Computed values

According to BEEF-vdW, TaV2Ni6Mg3 [Cmmm] has a volume per atom of 13.6 Å3/atom. According to rev-vdW-DF2, Ga2B2N3Sb [R3m] has a volume per atom of 11.6 Å3/atom. At the DFT-PBEsol level, MgY2Ni4Si3 [P-4m2] ((110)-plane biaxial strain: +1.5%) shows a volume per atom of 15.4 Å3/atom. At the rVV10 level, CoPtBr6 [C2/m] (antiferromagnetic order between adjacent (001) planes) shows a volume per atom of 28.1 Å3/atom. At the DFT-r2SCAN level, Ag2CdGeS2Se2 [Fmm2] shows a volume per atom of 24.7 Å3/atom. At the DFT-r2SCAN level, YGeTaO6 [P-31c] shows a volume per atom of 12.2 Å3/atom. At the DFT-PBEsol level, Ca2FeRu3Si2P2 [C2] shows a volume per atom of 15.6 Å3/atom. When unstrained PbO2 (P42/mnm) is measured, the volume is 13.88 Å³/atom (diffraction). At the TM level, pyrite-type PbO2 (+1.5% axial strain in the [001] direction) shows a volume per atom of 13.2 Å3/atom. According to DFT-PBEsol, Zr4NiGaN2 [P-6m2] ((0001)-plane biaxial strain: -1.5%) has a volume per atom of 14.9 Å3/atom. According to rVV10, Ta3VS6Se2 [P3m1] has a volume per atom of 20.4 Å3/atom. Measurements on As2Te3 (C2/m) find a volume of 28.47 Å³/atom (diffraction). According to DFT-PBEsol, As2Te3 [R-3c] has a volume per atom of 29.2 Å3/atom. According to DFT-PBEsol, BaCaCuZn4Ge3 [P-4m2] (+1.5% biaxial strain in the (001) plane) has a volume per atom of 19.5 Å3/atom. At the r²SCAN+rVV10 level, Ni2Ag2In5Bi [P3m1] ((0001)-plane biaxial strain: +1.5%) shows a volume per atom of 20.9 Å3/atom. As measured, unstrained VCo3 (P6/mmm) has a volume of 11.21 Å³/atom (diffraction). According to DFT-PBEsol, L12 VCo3 ((111)-plane biaxial strain: +3%) has a volume per atom of 11.0 Å3/atom. According to DFT-r2SCAN, Pb6Mg2TeSSe6 [I4mm] has a volume per atom of 28.0 Å3/atom. According to r²SCAN+rVV10, Nb4Mo3Ni2 [P-3m1] has a volume per atom of 15.5 Å3/atom. According to r²SCAN+D3(BJ)-ATM, TaSe5 [Cmcm] has a volume per atom of 25.0 Å3/atom. According to DFT-PBEsol, ordered In0.875Al0.125Sb [Pmm2] has a volume per atom of 26.2 Å3/atom. According to DFT-r2SCAN, Ba2SrHf3O9 [P4/mmm] (external pressure of 1.5 GPa) has a volume per atom of 14.1 Å3/atom. According to DFT-HSE06, Pd2BiTe [P-6m2] (-2.4% axial strain in the [1-100] direction) has a volume per atom of 21.8 Å3/atom. According to DFT-r2SCAN, Ge6Si5C3 [Cm] (external pressure of 2 GPa) has a volume per atom of 16.4 Å3/atom. At the MACE-MPA-0 (machine-learned potential) level, YBa2Ag3O6 [P4/mmm] shows a volume per atom of 17.9 Å3/atom. In experiments on unstrained Hf5Ga3 (P63/mcm), the volume is 19.48 Å³/atom (diffraction). According to SevenNet-0 (machine-learned potential), Hf5Ga3 [P63/mcm] (-0.8% biaxial strain in the (0001) plane) has a volume per atom of 19.7 Å3/atom. At the DFT-PBEsol level, InGaAlSb3 [Cm] (+1.5% axial strain in the [001] direction) shows a volume per atom of 30.8 Å3/atom. According to DFT-r2SCAN, CoPd2 [Cmcm] (spins parallel) has a volume per atom of 13.9 Å3/atom. According to HSE06+D3(BJ), C16H20S2 [P-1] has a volume per atom of 9.2 Å3/atom. At the DFT-PBEsol level, ZnPtBi2O8 [P2/m] shows a volume per atom of 12.3 Å3/atom. According to DFT-r2SCAN, AuGeSb [F-43m] has a volume per atom of 23.4 Å3/atom. At the DFT-r2SCAN level, Co13Ir3 [P4/mmm] shows a volume per atom of 11.9 Å3/atom. According to r²SCAN+D3(BJ), MoW3Se7Te [P3m1] has a volume per atom of 21.1 Å3/atom. At the DFT-PBEsol level, CoPt4 [I4/mmm] shows a volume per atom of 14.2 Å3/atom. At the PET-MAD-S 1.6 (machine-learned potential) level, In6Te2S [C2/m] shows a volume per atom of 29.7 Å3/atom.